Computed values

| Crystal | Space group | System | Method | Remark | Volume [Å³/atom] | expt. |
|---|---|---|---|---|---|---|
| InGaS2 | R3m, No. 160 | - | PBE+D3(BJ) | - | 23.6 | - |
| CoSbO4 | I-4m2 | - | GGA-PBEsol | - | 11.9 | - |
| GaAlNSb | P3m1 | - | MACE-MPA-0 (machine-learned potential) | - | 18.2 | - |
| PbGeC2 | P-4m2, No. 115 | - | PET-OMat-S (machine-learned potential) | - | 15.3 | - |
| Al8As7Sb | Pm, No. 6 | +1.2% uniaxial strain along [010] | r2SCAN meta-GGA | - | 23.8 | - |
| quartz-type GaPO4 | - | -2.4% biaxial strain in the (0001) plane | GGA-PBE | - | 13.1 | unstrained GaPO4 (P3121): volume 12.74 Å³/atom (293 K, diffraction) |
| Cu3AgCl4 | P-43m, No. 215 | - | GGA-PBEsol | - | 20.1 | - |
| ZrTaNbN3 | C2/m | - | GGA-PBE | - | 11.2 | - |
| defect chalcopyrite HgAl2Se4 | - | at 2 GPa | PET-OMAD-S+D3(BJ) (machine-learned potential) | - | 23.1 | HgAl2Se4 (I-4) at ambient pressure: volume 24.99 Å³/atom (diffraction) |
| CsYHgSe3 | Cmcm | +2% biaxial strain in the (001) plane | PET-OMat-S (machine-learned potential) | - | 34.0 | unstrained CsYHgSe3 (Cmcm): volume 30.65 Å³/atom (153 K, diffraction) |
| Fe3Co3Ga2C | P4mm, No. 99 | +1% biaxial strain in the (001) plane | GGA-PBE | - | 11.3 | - |
| ScN | Fm-3m | +2% uniaxial strain along [111] | DFT-LDA | - | 11.0 | unstrained ScN (Fm-3m): volume 10.94 Å³/atom (diffraction) |
| Zn4SeS3 | P-43m, No. 215 | at 10 GPa | Stillinger-Weber (force field) | - | 18.9 | - |
| Fe5Co4Pt2Ni3 | P4mm, No. 99 | -1.5% uniaxial strain along [001] | SevenNet-l3i5 (machine-learned potential) | doubtful: it relaxed to a cell whose proportions differ from the given one's by over 8% | 11.9 | - |
| C | Fd-3m | -2% biaxial strain in the (001) plane | GGA-PBE | - | 5.5 | unstrained C (Fd-3m): volume 5.67 Å³/atom (diffraction) |
| Ge7C | Amm2, No. 38 | - | r2SCAN meta-GGA | - | 20.0 | - |
| Cd4SeTe3 | R3m | at 4 GPa | GGA-PBEsol | - | 30.5 | - |
| InI | Cmcm | - | GGA-PBE | - | 39.2 | volume 37.35 Å³/atom (diffraction) |
| Al4TeSeS2 | P3m1, No. 156 | at 3 GPa | PET-OMAD-S+D3(BJ) (machine-learned potential) | - | 21.6 | - |
| ScInN2 | P4/mmm, No. 123 | at 3 GPa | DFT-LDA | - | 11.4 | - |
| CuNi7C2 | P4/mmm | - | DFT-LDA | - | 9.8 | - |
| Co5Cu | P-62m, No. 189 | +2.4% uniaxial strain along [1-100] | GGA-PBEsol | - | 10.6 | - |
| CrNb3S6 | P6_322, No. 182 | no spin | GGA-PBEsol | - | 16.3 | - |
| Lu2GaAlO6 | Cm, No. 8 | - | GGA-PBE | - | 12.5 | - |